Within PET-OMat-S (machine-learned potential), Pt2Ru (Immm) is found to have a mean atomic volume of 14.9 A^3/atom.

In4PAs3 (R3m) was studied in PET-OMat-S+D3(BJ) (machine-learned potential), where its mean atomic volume equals 27.8 A^3/atom.

InSc5N6 (C2/m) was studied in PET-MAD-S 1.6+D3(BJ) (machine-learned potential), where its mean atomic volume equals 11.4 A^3/atom.

half-Heusler ScNiBi (F-43m) was studied in SevenNet-l3i5 (machine-learned potential), where its mean atomic volume equals 20.4 A^3/atom.

ScZnAlO4 (R3m) (-1% biaxial strain in the (0001) plane) was studied in rigid-ion Morse (force field), where its mean atomic volume equals 10.5 A^3/atom.

Within r2SCAN, Nb3RuCN2 (I4mm) (at 4 GPa) is found to have a mean atomic volume of 11.6 A^3/atom.

Cd2SeTe (P-4m2) was studied in PBE+D3(BJ), where its mean atomic volume equals 31.3 A^3/atom.

NiCu7In4 (P-3m1) (at 8 GPa) was studied in PET-OMat-S (machine-learned potential), where its mean atomic volume equals 14.0 A^3/atom.

Within CHGNet 0.3.0 (machine-learned potential), Sb2RuFeO6 (R3) is found to have a mean atomic volume of 13.7 A^3/atom.

Experiment gives ZrO2 (P42/nmc) a volume of 11.16 Å³/atom (diffraction). Within PET-OMat-S (machine-learned potential), t-ZrO2 is found to have a mean atomic volume of 11.6 A^3/atom.

When Ga2O3 (C2/m) at ambient pressure is measured, the volume is 10.44 Å³/atom (273 K, diffraction). α-Ga2O3 (R-3c) (pressurized to 6 GPa) was studied in GFN1-xTB (tight binding), where its mean atomic volume equals 10.0 A^3/atom.

SnPb2Se2Te (P3m1) (pressurized to 1.5 GPa) was studied in vdW-DF2, where its mean atomic volume equals 33.3 A^3/atom.

Within SevenNet-0 (machine-learned potential), Ni2NBr (P-6m2) is found to have a mean atomic volume of 12.6 A^3/atom.

Within SevenNet-0 (machine-learned potential), MoTiN (R3m) is found to have a mean atomic volume of 11.7 A^3/atom.

In the lab, unstrained RuO2 (P42/mnm) shows a volume of 10.45 Å³/atom (diffraction). Within PBEsol, RuO2 (P42/mnm) (under biaxial strain of +1.2% in the (001) plane) is found to have a mean atomic volume of 10.4 A^3/atom.

Within PBEsol, Hf2SrBaO6 (Imm2) is found to have a mean atomic volume of 13.9 A^3/atom.

Within SevenNet-l3i5+D3(BJ) (machine-learned potential), ScBe2N2Cl (P-6m2) is found to have a mean atomic volume of 10.1 A^3/atom.

Within r2SCAN, GeSi5N8 (I-4) (under biaxial strain of +2% in the (110) plane) is found to have a mean atomic volume of 10.1 A^3/atom.

Within PET-OMAD-S (machine-learned potential), AlCrNbC (P-6m2) (under biaxial strain of +1.6% in the (11-20) plane) is found to have a mean atomic volume of 12.9 A^3/atom.

Within PET-OMat-S (machine-learned potential), ZnCoO2 (Cm) (under biaxial strain of -1.5% in the (001) plane) is found to have a mean atomic volume of 12.1 A^3/atom.

SnSiO4 (Cmmm) was studied in SevenNet-0 (machine-learned potential), where its mean atomic volume equals 10.2 A^3/atom.

SnGeO4 (I41/a) was studied in SevenNet-l3i5 (machine-learned potential), where its mean atomic volume equals 10.8 A^3/atom.

Within PBEsol, TaNb3C4 (Pmmm) is found to have a mean atomic volume of 11.0 A^3/atom.

ScGaN2 (P3m1) was studied in optB88-vdW, where its mean atomic volume equals 13.2 A^3/atom.